Calculated properties

At the DFT (PBEsol) level, GeSi2C3 (space group I-4m2) (remark: without LO-TO splitting) shows an ω_max(Γ) of 846 1/cm.

According to MACE-MPA-0 (machine-learned potential), AlGa2N3 (space group Cc) has a ΔH_f of -0.84 eV/atom.

According to DFT (PBEsol), Cd3Pd (space group Pm-3m) (uniaxial strain ∥ [001]: +1.5%) has a V/N of 18.0 Å³ per atom.

At the SevenNet-l3i5 (machine-learned potential) level, In4P3N (space group P-43m) shows a modulus of rigidity (Hill average) of 27.28 GPa, a Hill-averaged Young's modulus of 71.11 GPa, a C11 of 86.18 GPa, a C12 of 47.41 GPa, a C44 of 34.29 GPa and a ν_VRH of 0.304.

According to DFT (PBEsol), ferroelectric TaLiO3 (space group R3c) (remark: doubtful) has a ΔH_f of -2.79 eV/atom. In experiments on it, the formation enthalpy is -1416 kJ/mol (rhombohedral, powder, 298 K, oxide melt solution calorimetry with thermochemical cycle).

According to DFT (PBE), a sheet of MoReS4 has a DOS near E_F (about ±0.2 eV) of 0.495 states/eV per atom.

According to r²SCAN+D3(BJ)-ATM, α-SnO has a V/N of 17.3 Å³ per atom. As measured, it has a volume of 17.46 Å³/atom (diffraction).

According to PET-OMAD-S (machine-learned potential), TiHfCN (space group P4/mmm) (+1.6% uniaxial strain along [001], other dimensions held) (remark: without LO-TO splitting) has an ω_max(Γ) of 623 1/cm.